DFT results

trigonal InYSe3 (P3m1) / rev-vdW-DF2 / E_form: -1.2 eV atom⁻¹
monoclinic Ga2AlLa3Ba3Si3 (C2) / DFT-PBEsol / E_form: -0.5 eV atom⁻¹
MoTe2 (P-6m2) / vdW-DF-cx (remark: doubtful: it includes the strain energy of another functional's geometry) / E_form: -0.3 eV atom⁻¹; vs lab value: MoTe2 (P21/m): formation enthalpy -84 kJ/mol (powder, 298.15 K, quoted from O'Hare and Hope)
Sn2S3Te (P3m1) / SevenNet-0 (machine-learned potential) (remark: doubtful: it includes the strain energy of another functional's geometry) / E_form: -0.3 eV atom⁻¹